Computed values

MgZn2O3 (P3m1), P3m1 order with 33% unlike pairs by PBE+D3 → energy of formation -1.88 eV/atom
Al4PbSi (R3m) by r2SCAN+rVV10 (remark: doubtful: it includes the strain energy of another functional's geometry) → energy of formation 0.33 eV/atom
VZr2NbSi4 (Pmm2) by DFT-PBEsol → energy of formation -0.45 eV/atom
rock-salt TiN (Fm-3m) by DFT-PBEsol → energy of formation -1.98 eV/atom; vs measured: formation enthalpy = -338.1 kJ/mol (298 K)
Cd2HfSiN4 (Pc) by SevenNet-0 (machine-learned potential) → energy of formation -0.65 eV/atom
NbWCN (P3m1) by DFT (LDA) (remark: doubtful: it includes the strain energy of another functional's geometry) → energy of formation -0.64 eV/atom
Pt4SiGe3 (R3) by AM05 (remark: doubtful: it includes the strain energy of another functional's geometry) → energy of formation -0.41 eV/atom
Ge2Sn2SeTe3 (P4/mmm) by DFT (LDA) → energy of formation -0.15 eV/atom
ScInN2 (P3m1) by DFT-PBE → energy of formation -0.98 eV/atom
Cd4Zn2S3Se3 (P3m1) by DFT-r2SCAN → energy of formation -0.78 eV/atom
Pb2MgH6 (I4/mmm) by DFT-PBEsol → energy of formation 0.28 eV/atom
ZrSiO4 (Pmma) by DFT-PBE → energy of formation -2.99 eV/atom; vs measured: ZrSiO4 (zircon, I41/amd): formation enthalpy = -2023.8 kJ/mol (298 K)
BaFe2Mn2O8 (R-3) by PBE+U → energy of formation -1.96 eV/atom
Cu2NiAl (F-43m) by DFT-PBE → energy of formation -0.27 eV/atom
WMoN3F3 (Cm) by rev-vdW-DF2 → energy of formation -1.12 eV/atom
Hf3Ti5Si8 (Pmm2) by optB88-vdW (remark: doubtful: it includes the strain energy of another functional's geometry) → energy of formation -0.43 eV/atom
Sn2Cd2S3Te, atomically thin sheet by DFT (LDA) (remark: doubtful: it includes the strain energy of another functional's geometry) → energy of formation -0.30 eV/atom
Mg2SSe (P3m1) by DFT-PBEsol → energy of formation -1.32 eV/atom
FeNi3B4 (Cm) by DFT-r2SCAN (remark: doubtful: it includes the strain energy of another functional's geometry) → energy of formation -0.24 eV/atom
RuNiAl2 (P4/mmm) by DFT-PBEsol → energy of formation -0.70 eV/atom
NbW2PdSi5 (Cm) by PET-OMat-S (machine-learned potential) → energy of formation -0.25 eV/atom
RuCo6 (Cmcm) by vdW-DF-cx (remark: doubtful: it includes the strain energy of another functional's geometry) → energy of formation 0.35 eV/atom
BaFe9Sn4 (I4/mcm) by DFT-PBE → energy of formation 0.02 eV/atom
LaIr3GeSi (P6/mmm) by PET-OMat-S (machine-learned potential) → energy of formation -0.81 eV/atom
PdNiGeSi (Pmm2) by SCAN (remark: doubtful: it includes the strain energy of another functional's geometry) → energy of formation -0.36 eV/atom
In5Ga3Se8 (P3m1) by r2SCAN+D3(BJ) → energy of formation -0.64 eV/atom
AlTaCl8 (P2) by DFT-PBE (remark: doubtful: it includes the strain energy of another functional's geometry) → energy of formation -1.48 eV/atom
CrB-type CaSi (Cmcm) by rSCAN (remark: doubtful: it includes the strain energy of another functional's geometry) → energy of formation -0.60 eV/atom; vs measured: formation enthalpy = -0.5141 eV/atom (powder, 298 K, Knudsen effusion mass spectrometry and microbalance)
SnSeTe (P-6m2) by DFT-PBEsol (remark: doubtful: it includes the strain energy of another functional's geometry) → energy of formation -0.08 eV/atom
MgZn3S3Te (P3m1) by DFT-PBEsol → energy of formation -0.82 eV/atom
Hg2ZnSSe2 (Cm) by MACE-MPA-0 (machine-learned potential) → energy of formation -0.36 eV/atom
CoCuAl3 (P3m1) by PET-OMat-S (machine-learned potential) → energy of formation -0.39 eV/atom